Q: What does r2SCAN+rVV10 give for monoclinic Ag2In2SiSe6 (Cc, No. 9)?
A: The volume per atom is 26 A^3/atom.

Q: What does r2SCAN+rVV10 give for SiTe (R-3m) (temperature: 300)?
A: The 4ph scattering rate Γ_4ph normalised by the total rate for heat-carrying modes at 300 K (BTE with r2SCAN force constants) is 8.0 % and the phonon mean-free-path at a normalised accumulated thermal conductivity of 0.5 at 300 K (Peierls–Boltzmann equation, r²SCAN) is 43.8 nm.

Q: What does r2SCAN meta-GGA give for orthorhombic K3Y(BO3)2 (Pnnm, No. 58)?
A: The average sound velocity v_m is 2.28 km/s, the max. P-wave velocity V_P over all directions is 7.92 km/s, the minimum sound velocity over all directions is 1.07 km/s, the polycrystalline specific acoustic impedance ρv_L is 17.9 MRayl and the κ_min (Cahill, 300 K) is 0.90 W m⁻¹ K⁻¹.

Task: estimate the G0W0 from r2SCAN result for tetragonal intermetallic Mg4Hg3Ga (P4/mmm, No. 123).
Answer: inelastic lifetime τ of 2 eV electrons in the G0W0 approximation 12.8 fs, G0W0 electron inelastic scattering length at 2 eV 19.4 nm, G0W0 electron inelastic scattering length at 5 eV 3.4 nm, G0W0 quasiparticle lifetime of holes 2 eV below the Fermi level 8.6 fs and inelastic mean free path (IMFP) of 2 eV holes from G₀W₀ 10.9 nm

Measurements on RbNdTe4 (P4/nbm) find a volume of 36.10 Å³/atom (diffraction).
Task: estimate the r2SCAN meta-GGA result for tetragonal RbNdTe4 (rubidium neodymium telluride) (P4/nbm, No. 125).
Answer: volume per atom 37 A^3/atom

Q: What does BSE on r2SCAN give for tetragonal CaZrV2O8 (calcium zirconium vanadium oxide) (I-4m2, No. 119)?
A: The linear dichroism at the O 1s absorption edge is 0.45 Mb and the Bethe-Salpeter exciton binding energy E_b of the first O 1s absorption peak is 1.7 eV.

Task: estimate the r2SCAN meta-GGA result for orthorhombic intermetallic Li2Ca6Zn (Fmmm, No. 69).
Answer: E_f 0.0 eV atom⁻¹

Task: estimate the r2SCAN meta-GGA result for trigonal strontium zinc tantalate (P-3m1, No. 164).
Answer: shear modulus μ 71 GPa and modulus of elasticity 187 GPa

Task: estimate the r2SCAN meta-GGA result for tetragonal intermetallic HfNiAg (I4mm, No. 107).
Answer: volume per atom 16 A^3/atom

Task: estimate the r2SCAN meta-GGA result for ScPdSn (P-62m).
Answer: bulk modulus 114 GPa

Task: estimate the r2SCAN meta-GGA result for tetragonal intermetallic Fe3Pt4Ga (P4/mmm, No. 123).
Answer: crystal density 14.97 g/cc, ΔE vs. competing phases 24 meV/atom, energy of cohesion 5.34 eV atom⁻¹ and D(E_F) 0.48 per eV per atom

Task: estimate the r2SCAN meta-GGA result for CdZn2S3 (Cc).
Answer: bulk modulus 72 GPa